Formula & Symmetry & System & Theory & Result & observed \\
\hline
Li4BeZnGe2 & P-6m2 & - & r²SCAN & shear modulus 45.6 GPa; tensile modulus 104 GPa & - \\
CaMgCdP2 & P3m1, no. 156 & - & HSE & calculated band gap 2.01 eV & - \\
WSe2 & P-6m2 & start: r²SCAN & G0W0 from r2SCAN & minimum direct band gap E_g (G0W0 on r2SCAN) 2.01 eV; lowest direct bandgap relative to the fundamental bandgap (one-shot GW from r2SCAN) 0.15 eV & WSe2 (P63/mmc): smallest direct gap 1.62 eV (300 K, piezoreflectance) \\
Co5H & I4/m, no. 87 & - & GGA-PBE & magnetic moment 1.29 μB/atom & - \\